[PBE+U] Eu3Ni2In7 in Cmmm: volume = 26 A^3/atom
[PET-OMAD-S (machine-learned potential)] rhombohedral In3Ga4P2As5 in R3m: volume = 24 A^3/atom
[SevenNet-0 (machine-learned potential)] cubic perovskite PbTiO3, initialized in Pm-3m symmetry: volume = 13 A^3/atom [experimental value: PbTiO3 (P4mm): volume 12.66 Å³/atom (90 K, diffraction)]
[PET-OMat-S+D3(BJ) (machine-learned potential)] triclinic YTaBr7Cl in P1, +1.2% biaxial strain parallel to (100): volume = 33 A^3/atom
[vdW-DF-C09] Te-I: volume = 32 A^3/atom [experimental value: volume 33.94 Å³/atom (diffraction)]
[GFN1-xTB (tight binding)] wurtzite GaN, +3% biaxial strain parallel to (11-20): volume = 14 A^3/atom [experimental value: unstrained GaN (P63mc): volume 11.52 Å³/atom (diffraction)]
[DFT-LDA] cubic CuMn4AlSe8 (copper manganese aluminum selenide) in F-43m: volume = 20 A^3/atom
[PET-OMat-S (machine-learned potential)] monoclinic Pt2Ni3Cu5 intermetallic in C2/m, +1.5% [100] uniaxial strain: volume = 12 A^3/atom
[SevenNet-l3i5 (machine-learned potential)] monoclinic InGaO3 (indium gallium oxide) in C2/m: volume = 12 A^3/atom [experimental value: InGaO3 (P63/mmc): volume 11.42 Å³/atom (diffraction)]
[GGA-PBE] zinc-blende GaSb, at a pressure of 4 GPa: volume = 28 A^3/atom
[r²SCAN] trigonal Sn2Si4CGe5 in P3m1: volume = 22 A^3/atom
[PET-OMat-S (machine-learned potential)] γ-Fe2SiO4: volume = 10 A^3/atom [experimental value: volume 9.98 Å³/atom (296 K, diffraction)]